## 1T-PtS2, (0001) plane strained biaxially by -3.6%, remaining dimensions unchanged
HSE06@PBE results
calculated band gap: 0.65 eV
measured: unstrained PtS2 (P-3m1): band gap 0.7 eV (powder, quoted from Hulliger)

## C15 MgZn2 [Fd-3m], -3% biaxial strain in the (001) plane, other dimensions held
PBE results
calculated band gap: 0.00 eV
measured: unstrained MgZn2 (P63/mmc): band gap 0 eV (metallic, no gap)

## ordered Ge0.25Si0.75 [P21/m, No. 11]
Tersoff (force field) results
volume: 20.6 Å³/atom

## ordered MnS0.5Se0.5 [C222, No. 21]
PBE results
longest distance from Mn to its first shell of neighbours: 2.508 Å

## VCoSi [F-43m], -1% biaxial strain in the (001) plane
PBEsol results
volume: 12.7 Å³/atom
measured: unstrained VCoSi (Pnma): volume 12.23 Å³/atom (293 K, diffraction)

## rock-salt ScN [Fm-3m], +3.6% biaxial strain in the (001) plane, other dimensions held
r2SCANh results
calculated smallest direct gap: 2.054 eV
measured: unstrained ScN (rock-salt, Fm-3m): smallest direct gap 2.1 eV

## wurtzite BP [P63mc]
PBEsol results
bulk modulus: 170 GPa
measured: BP (cubic, F-43m): bulk modulus 165 GPa

## AgZn2GaO4 [P2/m, No. 10]
MACE-MPA-0 (machine-learned potential) results
energy of formation: -1.30 eV/atom

## Ta2NbP3 [P3m1]
LAK results
density of states within about 0.4 eV of the Fermi level: 0.583 states/eV per atom

## Ga3AlPSb3 [Cm, No. 8]
PET-OMAD-S (machine-learned potential) results
energy of formation: -0.17 eV/atom

## Ti2V2Si3Ge [Pm, No. 6]
PBEsol results
density of states within about 0.2 eV of the Fermi level: 0.698 states/eV per atom

## CoNiCu2 [Pmm2]
MACE-MPA-0 (machine-learned potential) results
energy of formation: 0.04 eV/atom

## GeSi5C5Sn [R3], +1% biaxial strain in the (0001) plane
PBEsol results
volume: 13.1 Å³/atom

## GeO2 [I41/amd]
SCAN results
energy relative to the rutile structure: 85.23 meV/atom

## Be2NiZnAl2 [Pm, No. 6]
PET-OMat-S (machine-learned potential) results
energy of formation: -0.01 eV/atom

## monoclinic CoGe, (001) plane strained biaxially by +2.4%, remaining dimensions unchanged
PBE results
density of states within about 0.2 eV of the Fermi level: 0.582 states/eV per atom

## GeC2O6 [C222, No. 21]
PBE results
remark: doubtful
hole mass (harmonic mean over directions): 2.197 m_e

## Ba2SrTi3O9 [Amm2, No. 38]
PW91 results
calculated band gap: 2.07 eV

## Fe [Im-3m, No. 229]
LDA results
volume: 10.4 Å³/atom
measured: volume 11.77 Å³/atom (300 K, diffraction)

## InGaO3 [R-3, No. 148], under +1.12% shear between [1-100] and [11-20]
r2SCAN results
remark: doubtful
hole mass (harmonic mean over directions): 1.689 m_e

## Pb3Ti2SnO9 [Cm, No. 8], under +3% shear between [001] and [010]
PBE results
calculated smallest direct gap: 2.479 eV

## W3Mo3PtAg [Pmmm]
r2SCAN results
volume: 15.6 Å³/atom

## Al3PAs2 [P3m1], -2% uniaxial strain along [11-20]
PBE results
energy relative to the unstrained cell: 3.270 meV/atom
uniaxial stress, positive in tension: -2.309 GPa

## GeSb2STe3, nanosheet, uniaxial strain ε_yy = -1.5%, y in-plane and ⊥ shortest lattice vector
r2SCAN results
calculated band gap: 0.55 eV

## rhombohedral NaNbO3 [R3c, No. 161]
HSEsol results
calculated band gap: 4.15 eV
measured: NaNbO3 (Pbcm): band gap 3.48 eV

## InGaScAlSe6 [Cm, No. 8]
SevenNet-0 (machine-learned potential) results
energy of formation: -0.82 eV/atom

## Nb2CN [Pmm2, No. 25]
r2SCAN results
density of states within about 0.4 eV of the Fermi level: 0.408 states/eV per atom

## ordered CaBr1.5Cl0.5 [Pm, No. 6], +2.4% axial strain in the [001] direction
HSE06@PBE results
calculated band gap: 5.97 eV

## GaSe, nanosheet, +2.4% in-plane biaxial strain
MACE-MPA-0+D3(BJ) (machine-learned potential) results
energy relative to the unstrained cell: 9.947 meV/atom
mean in-plane stress, positive in tension: 2.042 N/m

## TiV2NbO8 [Cmmm], +2.4% biaxial strain in the (100) plane
HSE06 results
net moment: 0.25 μB/atom

## HfZrTi2O8 [C222]
PBE results
remark: doubtful
mean electron mass: 0.80 m_e

## WMo2S6, nanosheet, +1.6% in-plane biaxial strain
HSE06@PBE results
electron affinity: 3.87 eV